Simulation summary

Formula & Space group & System & Functional & Remark & V/N [Å3/atom] & experimental value \\
\hline
Mg2Ni3Si & R-3m & -2% uniaxial strain along [0001] & PBEsol & - & 12.8 & - \\
CrPt & P4/mmm & -2% uniaxial strain along [001] & r2SCAN & - & 14.4 & - \\
ordered Ta$_{1.5}$Nb$_{0.5}$WCu & Pmm2 & - & PBEsol & - & 15.7 & - \\
TiSe$_{2}$ (titanium diselenide) & R$\bar{3}$m & - & rev-vdW-DF2 & - & 21.8 & TiSe2 (P-3m1): volume 21.60 Å³/atom (diffraction) \\
AgAu$_{3}$Mg$_{2}$Sr$_{2}$Zn$_{2}$ & C2 & - & MACE-MPA-0 (machine-learned potential) & - & 22.9 & - \\
Ti7Ni & I4/mmm & - & PBEsol & - & 15.5 & - \\
Cu$_{5}$Ni & Cmmm & - & HSE06 & - & 11.7 & - \\
CuFPbSe & P4/nmm & - & r2SCAN & - & 18.4 & - \\
alpha-mercury sulfide & - & under 2 GPa pressure & LDA & - & 19.7 & HgS (P3221) at ambient pressure: volume 23.55 Å³/atom (diffraction) \\
AlSc$_{6}$Zn$_{5}$ & Cmmm & - & PBEsol & - & 18.2 & - \\
SbAlO3 & R3m & - & PBEsol & - & 11.2 & - \\
ordered FeSi$_{0.5}$Ge$_{0.5}$ & P2$_{1}$ & - & r2SCAN & doubtful & 11.7 & - \\